Calculated properties

SrBiO3 (space group P21/c), -1.5% biaxial strain in the (010) plane; PET-OMAD-S (machine-learned potential); average volume per atom 15.1 Å3/atom [experimental value: unstrained SrBiO3 (P21/c): volume 15.38 Å³/atom (diffraction)]
C7H10O5 (space group P21, no. 4); HSE06+D3(BJ); me* 3.35 m₀
Cu2ZnSiS4 (space group Pc), -0.5% uniaxial strain along [100]; DFT (r2SCAN); hole effective mass (harmonic mean over directions) 0.851 m₀; strain energy 0.195 meV atom⁻¹; uniaxial stress (+ tensile, − compressive) -0.802 GPa
La2ZnPtO6 (space group P21/c); hybrid DFT (HSE06); theoretical minimum direct band gap 3.376 eV